{"formula": "monoclinic intermetallic AgAu3Sn", "sg": "Cm, #8", "xc": "r2SCAN", "bulk modulus B [GPa]": 106}
{"formula": "tetragonal zirconium tungsten silicide Zr2WSi2", "sg": "P4/mbm, #127", "case": "(100)-oriented surface, d_slab = 6.7 Å", "xc": "r2SCAN+SOC", "surface formation energy [J m-2]": 2.67}
{"formula": "2H-Si", "case": "Pt_Si, sublattice concentration 1/48", "xc": "HSE06", "remark": "doubtful: the step to a band edge, which was taken from another method's bands, may not hold here", "computed widest band gap in the vicinity of the Fermi level [eV]": 0.653, "computed energy separation between the highest filled and lowest empty states [eV]": 0.653, "measured": "undoped Si (4-layer polytype, P63/mmc): band gap = 1.2 eV (optical transmission)"}
{"formula": "monoclinic Mg3ZnCd2Se3Te3", "sg": "Cm, #8", "xc": "PET-MAD-S 1.6 (machine-learned potential)", "ΔHf [eV/atom]": -0.98}
{"formula": "monoclinic Y6S3Te5Se", "sg": "Cm, #8", "xc": "r2SCAN+D3(BJ)", "ΔHf [eV/atom]": -1.92}
{"formula": "hexagonal Zn3SeTe2", "sg": "P63mc, #186", "xc": "HSE06", "computed energy gap [eV]": 1.55}
{"formula": "orthorhombic intermetallic Y4Ga3Al", "sg": "Pmm2, #25", "case": "Xe_i[0], 32-atom supercell, elemental reference states", "xc": "r2SCAN", "formation energy E_f [eV]": 5.88}
{"formula": "tetragonal intermetallic Ti4CoBi2", "sg": "I4/mcm, #140", "case": "(101)-oriented surface, d_slab = 4.4 Å", "xc": "HSE06", "remark": "doubtful: it includes the strain energy of another functional's geometry", "surface formation energy [J m-2]": 1.41}
{"formula": "Fe5Ir", "sg": "Cmmm", "case": "(100) surface, 4.0 Å film", "xc": "HSE06", "total magnetic moment per atom [μB/atom]": 2.64}
{"formula": "tetragonal barium scandium silicide BaScSi", "sg": "P4/nmm, #129", "case": "(100)-oriented surface, d_slab = 4.8 Å", "xc": "WC", "computed energy gap [eV]": 0.00}
{"formula": "monoclinic In2GaTeSe2", "sg": "Cm, #8", "case": "freestanding sheet, 2 layers thick", "xc": "HSE06+D3", "computed energy gap [eV]": 1.71}
{"formula": "NiAs-type AlAs", "sg": "P63/mmc", "case": "Bi substituting for Al, 12.5% Bi", "xc": "v2-sregTM", "density of states N(E) averaged over approximately EF ± 0.4 eV [states/eV per atom]": 0.208}
{"formula": "Hf2Sn", "sg": "I4/mcm", "case": "As substituting for Sn, 1 in 8", "xc": "revTPSS", "density of states N(E) averaged over approximately EF ± 0.4 eV [states/eV per atom]": 0.443}
{"formula": "tetragonal intermetallic Co4AgAl5", "sg": "P4/mmm, #123", "xc": "r2SCAN+rVV10", "density of states N(E) averaged over approximately EF ± 0.2 eV [states/eV per atom]": 0.445}
{"formula": "rhombohedral K2TlAsCl6", "sg": "R3, #146", "case": "Sr_K (site 1 of 2), sublattice concentration 1/6", "xc": "r2SCAN", "total spin moment ms of the cell [Bohr magnetons]": 1, "maximum local spin moment [Bohr magnetons]": 0.432}
{"formula": "hexagonal iron aluminum silicide Fe3Al2Si", "sg": "P63/mmc, #194", "case": "(10-10)-oriented surface, d_slab = 8.3 Å", "xc": "r2SCAN", "average nearest-neighbor distance [angstrom]": 2.436, "slab thickness between the outermost nuclei [angstrom]": 7.010, "minimum atomic pair distance r_min [angstrom]": 2.275}